First-principles data

Within GGA-PBEsol, Fe substituting for Mo in a sheet of TaMoS4 (25% Fe) (remark: doubtful) is found to have a work function of 5.79 eV.
The (100) surface of AlSb (I4̄m2, No. 119) (21.7 Å thin film) was studied in rev-vdW-DF2, where its work function equals 4.31 eV. Measurements on AlSb (zincblende, F-43m) find a work function of 4.86 eV.
The (100) surface of MgHg₂ (I4/mmm, No. 139) (7.8 Å thin film) was studied in GGA-PBE, where its work function equals 3.99 eV.
The (001) surface of cubic RhSi (P2₁3, No. 198) (4.7 Å thin film) was studied in HSE, where its work function equals 4.80 eV.
Within GGA-PBE, a sheet of CrNbS4 (Cm) (2 layers) is found to have a work function of 6.03 eV.
Within WC, the (100) surface of gamma-P₃N₅ (6.5 Å thin film) is found to have a work function of 6.29 eV.
A 2D slab of LaTe₃ (Cmcm, No. 63) (2 ML) was studied in PBE+D3(BJ), where its work function equals 4.96 eV. When LaTe3 (Cmcm) is measured, the work function is 4.7 eV (film, 20 nm, (010) face, Kelvin probe force microscopy immediately after exfoliation).
The (110) surface of L1₀-ordered AuAg (8.2 Å thin film) was studied in GGA-PBEsol, where its work function equals 4.51 eV.
The (001) surface of Ni3Al4 (C2/m) (13.6 Å film) was studied in GGA-PBEsol, where its work function equals 4.46 eV.
Within r²SCAN, the (100) surface of Pd₄S (P4̄2₁c, No. 114) (7.7 Å thin film) is found to have a work function of 4.87 eV.
The (001) surface of rock-salt ScSb (Fm-3m) (8.8 Å film) was studied in RPBE, where its work function equals 4.01 eV.
Within PBE+D3(BJ), a 2D slab of ZrSeTe (P3m1, No. 156) (2 ML) (remark: doubtful) is found to have a work function of 4.99 eV.
The (0001) surface of ordered Sn₀.₅Ge₀.₅ (R3̄m, No. 166) (7.2-Å-thick slab passivated with hydrogen) was studied in GGA-PBEsol (remark: doubtful), where its work function equals 4.63 eV.
Within GGA-PBE, a 2D slab of NiO is found to have a work function of 4.86 eV.
Within GGA-PBE, the (10-10) surface of ZrGe (P63/mmc) (6.6 Å film) is found to have a work function of 4.24 eV.
Within GGA-PBEsol, the (001) surface of TiAl₂ (Cmcm, No. 63) (3.8 Å thin film) is found to have a work function of 4.12 eV.
Within MS2, the (100) surface of orthorhombic OsB2 (Pmmn) (5.7 Å film) is found to have a work function of 5.14 eV.
Within GGA-PBE, the (10-11) surface of GeSb2Te4 (R-3m) (11.0 Å film) is found to have a work function of 4.77 eV.
Within GGA-PBE, the (11-20) surface of PtAuIn4 (R-3m) (9.3 Å film) is found to have a work function of 4.30 eV.
Within r²SCAN, the (101̄0) surface of HfFeGe (P6̄2m, No. 189) (11.2 Å thin film) (remark: doubtful) is found to have a work function of 4.04 eV.
Within BLYP, the (001) surface of Ru₂Al₃ (I4/mmm, No. 139) (14.3 Å thin film) is found to have a work function of 2.67 eV.
The (101) surface of LaMn₂Ge₂ (I4/mmm, No. 139) (11.4 Å thin film) was studied in LDA, where its work function equals 4.70 eV.
Within r²SCAN, the (110) surface of TiRu₂Al (P4/mmm, No. 123) (6.4 Å thin film) is found to have a work function of 4.63 eV.
The (110) surface of Tl₂WCl₆ (Fm3̄m, No. 225) (10.7 Å thin film) was studied in GGA-PBE, where its work function equals 4.64 eV.
The (0001) surface of C40 TaSi₂ (8.8 Å thin film) was studied in GGA-PBE, where its work function equals 4.20 eV. Measurements on TaSi2 (P6222) find a work function of 4.71 eV (298 K).
Within GGA-PBE, the (101̄0) surface of Ni₂In₃ (P3̄m1, No. 164) (11.3 Å thin film) is found to have a work function of 4.39 eV.
The (100) surface of FeSbAs (Pmn21) (7.5 Å film) was studied in GGA-PBEsol (remark: doubtful), where its work function equals 4.46 eV.
The (101̄0) surface of Hf₂CO (R3̄m, No. 166) (5.6 Å thin film) was studied in LDA, where its work function equals 4.30 eV.
Within GGA-PBE, the (001) surface of rock-salt YAs (Fm-3m) (5.8 Å film) is found to have a work function of 3.86 eV.
The (001) surface of ordered PdTe₀.₅S₁.₅ (P2₁, No. 4) (6.2 Å thin film) was studied in GGA-PBE (remark: doubtful: the cells may differ in a second way, such as a distortion that only some of them made, so their differences needn't come from the stated change), where its work function equals 4.95 eV.
A 2D slab of ScInNb₂S₄Se₄ (Cm, No. 8) (2 ML) was studied in vdW-DF-cx (remark: doubtful), where its work function equals 5.49 eV.
The (112̄0) surface of TiNiSi₄ (R3̄m, No. 166) (3.6 Å thin film) was studied in GGA-PBE, where its work function equals 4.27 eV.